Simulation summary

V2MoO8 in P-3m1 | r²SCAN+rVV10 | E_f -2.27 eV/atom
LaU2Sb3S3 in P4/nmm | r²SCAN | E_f -1.48 eV/atom
CoVO4 in Fmm2 | r²SCAN | E_f -1.80 eV/atom
wurtzite manganous oxide | r²SCAN+U+rVV10 | E_f -1.95 eV/atom [experimental value: MnO (Fm-3m): formation enthalpy -385.2 kJ/mol (powder, tabulated thermochemical value)]
YMn2O4 in P21/m | r²SCAN | E_f -2.67 eV/atom
dicesium tetrabromocuprate in Pnma | r²SCAN+rVV10 | E_f -1.38 eV/atom
Zr2CH2 in P-3m1 | GGA-PBE | E_f -0.81 eV/atom
YCuAl2 in Cmcm | r²SCAN | E_f -0.49 eV/atom